We ran vdW-DF2 on monoclinic InGaN2(0 1 0) (Cm, No. 8) (6.7 Å film) and found that its calculated lowest direct bandgap is 0.932 eV. When In0.5Ga0.5N (alloy, wurtzite, P63mc) is measured, the band gap is 1.75 eV (film, 295 K, optical absorption).
We ran DFT-PBEsol on the point defect Cu_Ni in hexagonal CsNiCl3 (cesium nickel chloride) (P63/mmc, No. 194) (25% Cu) (remark: doubtful) and found that its total spin moment per cell is 7 μB.
When monoclinic AuInSn(0 0 1) (C2/m, No. 12) (17.4 Å film) is calculated with DFT (r2SCAN), the workfunction is 4.1 eV.
We ran r2SCAN+D3(BJ) on the (110) surface of MgLiSn (F-43m) (9.0 Å film) and found that its average DOS within approximately ±0.2 eV of the Fermi level is 0.554 states/eV per atom.
When orthorhombic MgZnHF3(1 1 0) (Cmcm, No. 63) (9.0 Å film) is calculated with DFT-PBEsol, the calculated band gap is 5.2 eV.
We ran DFT-PBEsol on orthorhombic Pd2GeSi(1 0 0) (Pmn21, No. 31) (5.2 Å film) and found that its average DOS within approximately ±0.2 eV of the Fermi level is 0.392 states/eV per atom.
We ran DFT (LDA) on rock-salt indium nitride(0 0 1) (4.7 Å film) (remark: doubtful: it includes the strain energy of another functional's geometry) and found that its surface energy σ is 1.1 J/m².
When c-silicon(1 1 1) (15.7 Å film, hydrogen-capped) is calculated with HSEsol, the calculated lowest direct bandgap is 2.382 eV. As measured, bulk Si (Fd-3m) has a smallest direct gap of 3.4 eV (298 K, at Γ).
We ran r2SCAN+SOC on the point defect P_Si (site 2 of 6) in rhombohedral SnGeSi3 (R3m, No. 160) (1 in 18) (remark: doubtful) and found that its average DOS within approximately ±0.4 eV of the Fermi level is 0.130 states/eV per atom.
When the neutral point defect Bi_Sb in a sheet of Bi4Sb2Te9 (30-atom cell) is calculated with HSE06@PBE, the E_vac − E_VBM is 5.5 eV.
We ran DFT-PBEsol on trigonal MgZnSe2(11-20) (P3m1, No. 156) (8.2 Å film) and found that its E_vac − E_VBM is 6.1 eV.
We ran SCAN on a neutral Zr-on-Ir antisite in Zr2Ir (I4/mcm) (24-atom cell, Zr-rich) (remark: doubtful: it includes the strain energy of another functional's geometry) and found that its defect formation enthalpy ΔHf is 1.0 eV.
We ran DFT-PBE on the point defect Ge_In in tetragonal Y2ScInN4 (I-4m2, No. 119) (1 in 4) and found that its calculated largest eigenvalue gap in the neighborhood of the Fermi level is 0.381 eV and its calculated energy gap between occupied and unoccupied states is 0.000 eV.
When NbMoN2 (P3m1) is calculated with DFT (r2SCAN), the average DOS within approximately ±0.4 eV of the Fermi level is 0.312 states/eV per atom.
We ran DFT-PBE on HfPtSi2 (Pmc21) and found that its ΔHf is -0.5 eV atom⁻¹.
When the neutral point defect v_W in cubic TiW (Pm-3m, No. 221) (32-atom cell) is calculated with DFT (r2SCAN), the mean outward displacement of first-shell atoms from the defect site is -0.042 Å and the largest displacement magnitude among host-lattice atoms is 0.138 Å.